With evGW0@r2SCAN, we obtain for tetragonal AgCuMgSnTe$_4$ (I-4) ([001] axis strained uniaxially by +1%) a calculated band gap of 0.64 eV.
With HSE, we obtain for tetragonal B$_2$NAs (P-4m2) (under 5 GPa pressure) a calculated band gap of 0.87 eV.
With HSE, we obtain for monoclinic Ba$_4$AsSe$_2$I (P2/m) a calculated band gap of 0.99 eV.
Calculations on tetragonal ordered Ge$_{0.125}$Si$_{0.875}$C (P-4m2) with HSE yield a calculated band gap of 2.22 eV.
With GGA-PBEsol, we obtain for Ni2GeO6 (C2/m) a calculated band gap of 1.03 eV.
With HSE, we obtain for Y2ScInN4 (P4mm) (-1% biaxial strain in the (001) plane) a calculated band gap of 1.44 eV.
With TASK, we obtain for trigonal Mg$_3$Zn$_3$S$_4$Se$_2$ (P3m1) a calculated band gap of 3.41 eV.
With ωB97X, we obtain for rhombohedral Cs$_5$CuSbAs (R3m) a calculated band gap of 5.09 eV.
Calculations on monoclinic Ba$_2$Cu$_2$Cd$_2$S$_5$ (C2/m) ([001] axis strained uniaxially by +2%) with HSE yield a calculated band gap of 2.19 eV. Measurements on unstrained Ba2Cu2Cd2S5 (C2/m) find a band gap of 2.21 eV (UV-vis diffuse reflectance).
With SCAN, we obtain for tetragonal Sr$_2$HgGe (I4/mmm) (remark: doubtful: the gap is so narrow that the bands may be crossed or inverted) a calculated band gap of 0.02 eV.
With r²SCAN, we obtain for tetragonal CaCdSi$_2$N$_4$ (I-4) (using the CaZnSi$_2$N$_4$ cell parameters) a calculated band gap of 3.13 eV.
Calculations on 2H-WSe$_2$ (+1% strain along the [11-20] axis, no transverse cell relaxation) with HSE06+D3(BJ) yield a calculated band gap of 1.48 eV. Experiment gives unstrained WSe2 (P63/mmc) a band gap of 1.35 eV (295 K, optical absorption and photoresponse).
With HSE, we obtain for tetragonal YTiSi (P4/nmm) a calculated band gap of 0.00 eV.
With GGA-PBEsol, we obtain for trigonal MgZn$_5$O$_6$ (P-3m1) ([0001] axis strained uniaxially by -0.5%) a calculated band gap of 1.28 eV.
With CAM-B3LYP, we obtain for cubic LaFeF$_6$ (Fm-3m) (+1.6% equibiaxial strain in (110)) a calculated band gap of 8.47 eV.
With HSE, we obtain for tetragonal BaAlGaSn$_2$ (I-4m2) a calculated band gap of 0.00 eV.
Calculations on matlockite-type PbFI with HSE yield a calculated band gap of 3.12 eV.
With HSE, we obtain for orthorhombic Al$_5$Bi$_3$Se$_3$ (Pmm2) a calculated band gap of 0.56 eV.
Calculations on RbScSnBr6 (P312) with r2SCAN+SOC yield a calculated band gap of 2.76 eV.
Calculations on monoclinic MgAu$_2$F$_8$ (C2/m) (-1.5% equibiaxial strain in (001)) with HSE06+D3(BJ) yield a calculated band gap of 3.98 eV.
Calculations on cubic Ba$_2$AlNbO$_6$ (Fm-3m) ([111] axis strained uniaxially by +2%) with HSE yield a calculated band gap of 4.38 eV.
With HSE, we obtain for Al3Si (Pm-3m) (on the lattice of Al3Ge) a calculated band gap of 0.00 eV.
Calculations on rhombohedral Sr$_2$BiSbO$_6$ (R-3) (under 4 GPa pressure) with evGW0@r2SCAN yield a calculated band gap of 3.83 eV.
With HSE06+D3(BJ), we obtain for trigonal TiSnS$_4$ (P-3m1) (+2.25% equibiaxial strain in (0001), other strain components zero) a calculated band gap of 1.28 eV.
With HSE, we obtain for ZnPb3S3Se (R3m) a calculated band gap of 0.56 eV.
Calculations on cubic ordered Hf$_{0.5}$Zr$_{0.5}$Mn$_2$ (F-43m) (+1% strain along the [110] axis, no transverse cell relaxation) with HSE yield a calculated band gap of 0.00 eV.
With HSE, we obtain for Ga5As4Sb (R3m) a calculated band gap of 0.44 eV.
Calculations on cubic WSi (P2$_1$3) (using the CrSi cell parameters) with HSE yield a calculated band gap of 0.00 eV.
With GGA-PBEsol, we obtain for Sr4Au4As3P (Imm2) (remark: doubtful: the gap is so narrow that the bands may be crossed or inverted) a calculated band gap of 0.05 eV.
With HSE06+D3, we obtain for trigonal Hf$_2$SnSe$_6$ (P-3m1) a calculated band gap of 1.20 eV.
With HSE, we obtain for rhombohedral BeHg$_2$Zn$_2$S$_5$ (R3m) a calculated band gap of 1.74 eV.
Calculations on tetragonal Nb$_4$C$_3$N (P4/mmm) with r²SCAN yield a calculated band gap of 0.00 eV.